DFT results

B20 RhSi (space group P213) by r2SCAN -> magnetic moment 0.00 μB/atom
O5Sr2Tl2 (space group Cmc2_1) by r2SCAN -> V/N 15.7 Å³ per atom
NiAs-type FeSb (space group P63/mmc) by PBEsol+DMFT at 600 K with a fixed double counting, paramagnetic -> DMFT-calculated electronic gap of the paramagnet 0.0 eV, DMFT mass renormalization 2.68, Sommerfeld coefficient γ per formula unit from DMFT 19.1 mJ/(mol K²), largest equal-time local moment along one axis in DMFT 2.09 μ_B, DMFT local moment m_loc on long timescales 1.28 μ_B
GaMn2Ti (space group P4/mmm) by r2SCAN -> formation enthalpy -0.28 eV atom⁻¹
rhombohedral aluminium carbide by r²SCAN+rVV10 -> formation enthalpy -0.23 eV atom⁻¹ [expt.: formation enthalpy -215.8 kJ/mol (298 K)]
antimony thiophosphate (space group P-1) by diffusion Monte Carlo on cohesion (with LDA's fixed nodes) -> atomisation energy per atom calculated with diffusion QMC 3.226 eV atom⁻¹
L21 Co2MnSi by r2SCAN -> V/N 10.9 Å³ per atom [expt.: volume 11.09 Å³/atom (diffraction)]
Bi2Cs2Zr (010) surface (space group Ibam) by r2SCAN -> ionization potential 2.38 eV
MoNb3Se8 (space group Pm) by rev-vdW-DF2 -> calculated density 6.52 g/cm³, E_hull (compound itself excluded from the hull) 9 meV per atom, total DOS at the Fermi energy 0.75 per eV per atom
chalcopyrite copper gallium telluride (space group I-42d) by HSE06 -> theoretical smallest valence-to-conduction band separation at the same k-point 1.32 eV [expt.: band gap 1.18 eV (chalcopyrite)]
LiF (space group Fm-3m) by HSE06 -> theoretical smallest valence-to-conduction band separation at the same k-point 11.67 eV [expt.: band gap 13.7 eV (single crystal, optical absorption)]
BLiSe2 (space group I-42d) by diffusion Monte Carlo on cohesion (with LDA's fixed nodes) -> atomisation energy per atom calculated with diffusion QMC 3.89 eV atom⁻¹
vanadium dihydride (101) surface (space group I4/mmm) by r2SCAN -> work function Φ 4.30 eV
As2FeSc6 (0001) surface (space group P-62m), no spin by PBEsol -> surface energy 1.44 J m-2
Al4Ce3Si6 (space group P-3m1) by r2SCAN -> formation enthalpy -0.49 eV atom⁻¹
potassium telluride (space group Fm-3m) by r2SCAN -> V/N 45.6 Å³ per atom [expt.: volume 45.15 Å³/atom (diffraction)]